A neutral Nb vacancy in Li2TaNbO6 in R3 (40-atom cell, from the pure elements) was studied in PET-OMat-S+D3(BJ) (machine-learned potential), where its formation energy E_f equals 15.59 eV. the (11-20) MoNaO2 surface in R-3m, No. 166 (d_slab = 5.7 Å) was studied in DFT (PBE) (remark: doubtful: the gap is so narrow that the bands may be crossed or inverted), where its theoretical band-gap energy equals 0.07 eV. the (11-20) Y4LaN5 surface in R-3m, No. 166 (d_slab = 5.3 Å) was studied in DFT (PBE), where its mean nearest-neighbor separation equals 2.342 Å, its extent of the slab's atomic coordinates along the surface normal equals 3.575 Å and its shortest interatomic contact equals 2.234 Å. Within PBE+D3(BJ), the point defect Bi_Mo in MoWSe4 in P-6m2, No. 187 (1-in-4 doping, with +2.4% equibiaxial strain parallel to (0001)) is found to have an a of 3.358 Å, a length of lattice vector c of 12.69 Å, a ⟨d⟩ from the doped site to its 6 NNs of 2.762 Å and an atomic volume change ΔΩ/Ω0 of 0.320 %. Within rev-vdW-DF2, the (001) AlPt2Mg surface in P21, No. 4 (d_slab = 10.0 Å) is found to have an E_vac − EF of 4.23 eV. the (100) BiSbTe3 surface in Immm, No. 71 (d_slab = 9.1 Å) was studied in MACE-MPA-0 (machine-learned potential), where its surface formation energy equals 0.16 J m-2. InScN2 in P4/mmm, No. 123 was studied in WC, where its mean atomic volume equals 12.1 Å³ per atom. Within DFT (PBE), B1 ZnO is found to have a direction-averaged optical dielectric constant of 5.549, a static refractive index n(0) averaged over directions of 2.356 and an optical anisotropy Δn (ne − no) of 0.000. Experimentally, ZnO (P63mc) has an electronic permittivity of 3.7. Experimentally, ZnO (hexagonal, P63mc) has a size of the birefringence of 0.016 (at 589 nm). Experimentally, ZnO (wurtzite, P63mc) has a refractive index of 2.029 (300 K, one of two principal indices). A nanosheet of BN was studied in DFT (LDA), where its E_vac − E_VBM equals 6.09 eV. Mg substituting for Si (site 1 of 5) in CSi9 in I-4m2 (1 in 45) was studied in PET-OMAD-S (machine-learned potential), where its substitution energy E_sub equals 0.27 eV. Within MACE-MPA-0 (machine-learned potential), the (001) Al2Cu3 surface in C2/m, No. 12 (d_slab = 12.9 Å) is found to have a surface formation energy of 1.40 J m-2. Within DFT (PBEsol), HfCrCuSe4 in P2/m, No. 10 is found to have an a of 6.230 Å, a cell length b of 3.674 Å and a length of lattice vector c of 11.91 Å. Within DFT (LDA), Mn2BaSb2 in I4/mmm, No. 139 (remark: not the ground state) is found to have a density of electronic states g(E) within roughly 0.4 eV on either side of the Fermi level of 0.983 states/eV per atom, a spin polarization near the Fermi level of -28.32 % and a maximum local spin moment of 3.139 μ_B. In the lab, it shows an ordered moment of 3.83 μB (for Mn, at 6 K, by neutron diffraction, on a single crystal). Within AM05, SnSiGe2 in Pmm2, No. 25 is found to have a mean atomic volume of 25.1 Å³ per atom. the (100) Ni5Pd2 surface in C2/m, No. 12 (d_slab = 12.5 Å) was studied in revPBE (remark: doubtful: it includes the strain energy of another functional's geometry), where its surface formation energy equals 1.76 J m-2. TaHfTe4 in P2/m, No. 10 was studied in r2SCAN+rVV10, where its formation energy per atom equals -0.66 eV atom⁻¹. CoRuSi2 in P4/mmm, No. 123 was studied in SevenNet-0 (machine-learned potential), where its mean atomic volume equals 11.8 Å³ per atom. RuTiCa2O6 in P4/mmm, No. 123 was studied in MACE-MPA-0 (machine-learned potential), where its bulk modulus K equals 177 GPa. YPtSb in F-43m was studied in DFT (LDA) (remark: doubtful: the gap is so narrow that the bands may be crossed or inverted), where its theoretical band-gap energy equals 0.10 eV. Experiment gives it a band gap of 0.16 eV (high-temperature resistivity). The point defect Vac_Si⁰ in Si3P4 in I-43d, No. 220 (28-site supercell, μ_Si at the Si-rich limit) was studied in MACE-MPA-0 (machine-learned potential), where its formation energy E_f equals 0.15 eV. Within RPBE, the point defect In_Al (next to 9 Al, 2 Mo and 3 Ru) in Al4RuMo in Cmmm, No. 65 (1 out of 24) (remark: doubtful: it includes the strain energy of another functional's geometry) is found to have a substitution energy E_sub of 1.36 eV. The (11-20) surface of MgCd2PAs in P3m1 (8.4 Å film) was studied in DFT (PBEsol), where its E_vac − E_VBM equals 4.50 eV. Within DFT (PBE), RbO3Cl in R3m, No. 160 is found to have a mean atomic volume of 19.8 Å³ per atom. In experiments on RbO3Cl (R3m), the volume is 17.51 Å³/atom (diffraction). Within DFT (PBE), bcc In is found to have a density of electronic states g(E) within roughly 0.2 eV on either side of the Fermi level of 0.475 states/eV per atom and an average Fermi velocity of 14.47 10⁵ m/s.